Calculated properties

Q: What does EAM (force field) give for CrB-type CuZr (under biaxial strain of +3% in the (100) plane) (remark: doubtful: it relaxed to a cell whose proportions differ from the given one's by over 8%)?
A: The atomic volume is 19 Å^3/atom.

Q: What does rev-vdW-DF2 give for SnGe4SeTe4 (R3m)?
A: The lattice parameter a is 4.218 angstrom, the lattice parameter c is 53.69 angstrom, the mass density is 6.013 g/cm3 and the mean NN distance is 2.859 angstrom.

Task: estimate the DFT (PBE) result for Zr2PtNiSn2 (R3m).
Answer: computed direct gap Eg,dir 1.046 eV

Task: estimate the HSE06 hybrid DFT result for Cu2SnS3 (Cc) (-2.4% uniaxial strain along [010]).
Answer: computed direct gap Eg,dir 0.566 eV

Task: estimate the HSE06 hybrid DFT result for CdZnO2 (P-4m2) (-1.2% biaxial strain in the (001) plane).
Answer: computed band gap 1.4 eV

Q: What does DFT (PBEsol) give for GeSi3C4 (P3m1)?
A: The modulus of rigidity (Hill average) is 174.1 GPa, the Hill-averaged Young's modulus is 411.1 GPa, the elastic tensor component C11 is 470.7 GPa, the elastic tensor component C12 is 112.3 GPa and the elastic tensor component C13 is 61.53 GPa.

Q: What does DFT (PBEsol) give for MgCdTe2 (P3m1) (at 4 GPa)?
A: The ΔV/V0 is -8.197 %.

Task: estimate the DFT (PBE) result for Li2TaNbS6 (R3) (under biaxial strain of -1% in the (0001) plane) (remark: doubtful).
Answer: ε(0) 79

Q: What does PET-OMat-S+D3(BJ) (machine-learned potential) give for Li2S (P42/mnm)?
A: The atomic volume is 17 Å^3/atom.
As measured, Li2S (Fm-3m) has a volume of 15.62 Å³/atom (diffraction).

Q: What does DFT (PBE) give for AgCuIn2 (Pmmm) (remark: doubtful: it includes the strain energy of another functional's geometry)?
A: The formation energy per atom is 0.1 eV/atom.

Task: estimate the MS2 result for Co2FeAl (Cmmm) (67% unlike-species pairs, Cmmm ordering).
Answer: computed band gap 0.0 eV

Task: estimate the vdW-DF-cx result for fluorite TiO2 (Fm-3m).
Answer: energy relative to the P21/c phase 213.6 meV atom⁻¹

Q: What does DFT (PBEsol) give for pyrite PtP2 (under biaxial strain of +3% in the (001) plane)?
A: The atomic volume is 16 Å^3/atom.
In the lab, unstrained PtP2 (Pa-3) shows a volume of 15.40 Å³/atom (diffraction).

Task: estimate the PBE+U result for ScTiO3 (Pm-3m) (at 4 GPa).
Answer: DOS within ~0.2 eV of EF 0.516 states/eV per atom

Task: estimate the SevenNet-0 (machine-learned potential) result for Mg2ZnCu3 (R-3m).
Answer: bulk modulus B0 87 GPa

Q: What does PET-OMat-S (machine-learned potential) give for VNbC2 (P-6m2) (remark: without LO-TO splitting)?
A: The highest optical phonon frequency at Γ is 672 1/cm.

Q: What does vdW-DF-C09 give for rhombohedral MoS2?
A: The lowest zone-centre optic mode frequency (negative when imaginary) is 286.0 1/cm.

Task: estimate the r2SCAN meta-GGA result for Ge7Sn (Amm2).
Answer: atomic volume 24 Å^3/atom

Task: estimate the DFT (PBEsol) result for Ga5InN6 (P4/mmm) (at the lattice parameters of Sc5InN6).
Answer: computed band gap 0.0 eV

Task: estimate the DFT-LDA result for K2TiCl6 (Fm-3m).
Answer: atomic volume 23 Å^3/atom
Experimentally, it has a volume of 26.08 Å³/atom (diffraction).

Task: estimate the DFT (PBEsol) result for hexagonal diamond Sn (P63/mmc) (-1% biaxial strain in the (11-20) plane).
Answer: DOS within ~0.2 eV of EF 0.050 states/eV per atom, ΔE vs. the undeformed cell 1.870 meV atom⁻¹ and mean in-plane stress σ∥ (positive = tensile) -0.859 GPa

Task: estimate the DFT-LDA result for NaCl-type RbH (under biaxial strain of -1% in the (001) plane).
Answer: mh* (harmonic average over directions) 0.745 m₀, ΔE vs. the undeformed cell 0.696 meV atom⁻¹ and mean in-plane stress σ∥ (positive = tensile) -0.419 GPa

Q: What does DFT-LDA give for GeBiSbSe4 (I-4m2)?
A: The formation energy per atom is -0.1 eV/atom.

Q: What does PBE+U give for LiAsVO4 (Cmcm)?
A: The magnetic moment per atom is 0.0 μB/atom.